DFT results

Ga5ScN6 [R3]
functional: r²SCAN
static dielectric constant: 10.7

sodium nitrite [Imm2], under uniaxial strain of +1.6% in the [001] direction, other dimensions fixed
functional: PBEsol
static dielectric constant: 5.0
measured: unstrained NaNO2 (Imm2): static permittivity 8 (298 K, at 1 kHz)

CsMgF3 [Pm-3m]
functional: PBE
static dielectric constant: 8.3

cubic BaF2 [Fm-3m]
functional: PBEsol
static dielectric constant: 8.2
measured: static permittivity 7.4 (fluorite)

hexagonal La2O3 [P-3m1], -3% biaxial strain in the (0001) plane, other dimensions held
functional: PBEsol
static dielectric constant: 20.5
measured: unstrained La2O3 (hexagonal, P-3m1): static permittivity 30

titanium(IV) oxide (anatase)
functional: PBE
static dielectric constant: 59.4
measured: static permittivity 31 (anatase, average over directions)

CuAlTi2O6 [R3], (0001) plane strained biaxially by +2.4%
functional: r²SCAN
remark: doubtful
static dielectric constant: 30.6

PbF2 [Fm-3m]
functional: PBE
remark: doubtful
static dielectric constant: 32.6
measured: static permittivity 29.3 (cubic, temperature doubtful, printed as about 20 K)

Ba2SrSeO6 [R-3], constrained to the Ba2SrTeO6 lattice
functional: PBEsol
static dielectric constant: 27.3

PbZnSeTe [P3m1], constrained to the PbCdSeTe lattice
functional: PBE
remark: doubtful
static dielectric constant: 14.4

zincblende cadmium(II) sulfide, [001] axis strained uniaxially by -1.5%
functional: PBEsol
remark: doubtful
static dielectric constant: 9.9
measured: unstrained CdS (hexagonal, P63mc): static permittivity 8.9 (single crystal)

Sc2GeSiO7 [Cm]
functional: PBE
static dielectric constant: 11.8

CdBe3Te4 [Cm]
functional: PBEsol
static dielectric constant: 9.4

barium zinc fluoride [Cmc21]
functional: PBEsol
static dielectric constant: 13.5

gallium mononitride [P63/mmc]
functional: PBE
static dielectric constant: 69.7
measured: GaN (hexagonal, P63mc): static permittivity 9 (298 K)

wurtzite zinc(II) sulfide, (0001) plane strained biaxially by +2%
functional: PBE
static dielectric constant: 9.7
measured: unstrained ZnS (phase not stated): static permittivity 8.3 (300 K)

ScInGaN3 [Imm2], (001) plane strained biaxially by -2.4%
functional: PBEsol
static dielectric constant: 12.3

TiSiC2 [P3m1]
functional: PBEsol
static dielectric constant: 19.6

CaPbTi2O6 [P4mm], P = 5 GPa
functional: PBE
static dielectric constant: 165.6
measured: Ca0.50Pb0.50TiO3 (alloy): static permittivity 525 (298 K, approximate, ~80 nm thick polycrystalline film)

PbSb2O6-type CaSb2O6 [P-31m]
functional: PBEsol
static dielectric constant: 9.5

sodium bismuth disulfide [R-3m], (0001) plane strained biaxially by -0.8%
functional: PBEsol
static dielectric constant: 35.9

carbon [Fd-3m], [110] axis strained uniaxially by -1%
functional: r2SCAN+D3(BJ)
static dielectric constant: 5.8
measured: unstrained C (diamond, Fd-3m): static permittivity 5.7 (CVD)

Ga2ScN3 [P3m1]
functional: PBEsol
static dielectric constant: 11.8

BaMg2P2 [P-3m1], +2.25% equibiaxial strain in (0001), other strain components zero
functional: PBEsol
static dielectric constant: 16.6

ordered Mg0.125Cd0.125Zn0.75S [P-42m]
functional: PBE
static dielectric constant: 9.2

SrPbTi2O6 [I4mm]
functional: PBE
static dielectric constant: 94.5
measured: SrPbTi2O6 (alloy, P4mm): static permittivity 813 (298 K, dielectric measurement at 100 Hz)

fluorite cadmium difluoride, (001) plane strained biaxially by -2.4%
functional: PBEsol
static dielectric constant: 8.0
measured: unstrained CdF2 (fluorite, Fm-3m): static permittivity 8.33 (298 K)

ordered Sn0.25Ge0.5Si0.25O2 [P2/m], (001) plane strained biaxially by +1%
functional: PBEsol
static dielectric constant: 13.5

lanthanum oxytelluride [I4/mmm], (001) plane strained biaxially by +1%
functional: PBE
remark: doubtful
static dielectric constant: 26.0

zincblende scandium(III) nitride [F-43m]
functional: r²SCAN
static dielectric constant: 12.5
measured: ScN (Fm-3m): static permittivity 29.5 (film, spectroscopic ellipsometry)

strontium titanium oxide [R3m], (11-20) plane strained biaxially by +2.25%
functional: PBE
remark: doubtful: the cells may differ in a second way, such as a distortion that only some of them made, so their differences needn't come from the stated change
static dielectric constant: 69.2
measured: unstrained SrTiO3 (Pm-3m): static permittivity 300 (microwave)

aluminium nitride [P63/mmc], initialized in the NiAs-type phase
functional: PBE
remark: doubtful
static dielectric constant: 19.4
measured: AlN (P63mc): static permittivity 8.8 (298 K)